DFT results

| Crystal | Symmetry | System | Theory | Remark | Computed bandgap energy [eV] | measured |
|---|---|---|---|---|---|---|
| altaite (PbTe) | - | - | WC | - | 0.73 | band gap = 0.29 eV (NaCl type, at L) |
| Ta2Sn | I4/mmm | (101) surface, 9.8 Å film | r2SCAN+SOC | - | 0.00 | - |
| manganese iron germanide MnFeGe | Pnma | (100) face, 12.8 Å thick | PBEsol+DMFT | - | 0.00 | - |
| YIn2GaAl3N7 | Cm | - | mBJ | - | 2.39 | - |
| double perovskite Sr2InNbO6 | P2_1/c | (010) face, 8.6 Å thick | GGA-PBEsol | - | 2.38 | - |
| CaMgIn | Pnma | (100) surface, 7.7 Å film | HSE06 hybrid DFT | - | 0.00 | - |
| palladium platinum sulfide PdPtS4 | Fdd2 | - | DFT-LDA | - | 0.00 | - |
| lutetium iron silicide LuFe2Si2 | I4/mmm | (100) face, 7.7 Å thick | HSE12s | - | 0.00 | - |
| potassium gold chloride KAuCl2 | P6_3/mmc | (11-20) face, 7.4 Å thick | GGA-PBEsol | - | 3.50 | - |
| monoclinic Na3ScF6 | - | - | HSE06 hybrid DFT | - | 9.14 | - |
| scandium selenide ScSe | P-6m2 | (11-20) face, 12.6 Å thick | r2SCAN+rVV10 | - | 0.00 | - |
| Ti8C2N | C2/m | (001) face, 4.5 Å thick | PBEsol+DMFT | - | 0.00 | - |
| ordered CdSn0.5Ge0.5As2 | I-4 | (100) face, 15.1 Å thick | EV93 | - | 0.82 | - |
| Zn5S4Se | I-4 | - | revM11 | - | 7.80 | - |
| ZrSnS3Se | Pmn21 | sheet, 5 layers | r2SCAN+D3(BJ)-ATM | - | 0.34 | - |
| SrAgCu2 intermetallic | R3m | (11-20) face, 8.6 Å thick | r2SCAN meta-GGA | - | 0.00 | - |
| LaAlSe2 | Pmc21 | - | r2SCAN0 | - | 1.54 | - |
| bismuth cobalt oxide BiCoO3 | Pnma | (100) face, 10.9 Å thick | HSE06 hybrid DFT | - | 1.83 | bulk BiCoO3 (tetragonal perovskite, P4mm): band gap = 1.7 eV (powder, soft X-ray emission and absorption) |
| PuBi intermetallic | Fm-3m | - | PBEsol+SOC | not the ground state | 0.00 | - |
| V5S4 | I4/m | - | HSE06 hybrid DFT | - | 0.00 | - |
| SrNiF4 | - | (010) film, about 7 Å thick (on the ordered crystal's own axes) | r2SCAN meta-GGA | not the ground state | 2.82 | - |
| ScTe4 | P4/mcc | - | HSE06 hybrid DFT | - | 0.00 | - |
| silver tin antimonide AgSn4Sb5 | I4/mmm | (100) face, 8.5 Å thick | SOGGA | - | 0.00 | - |
| calcium molybdenum oxide CaMoO4 | I4_1/amd | (110) face, 7.8 Å thick | r2SCAN+rVV10 | - | 4.09 | bulk CaMoO4 (I41/a): band gap = 4.76 eV (single crystal, optical absorption edge) |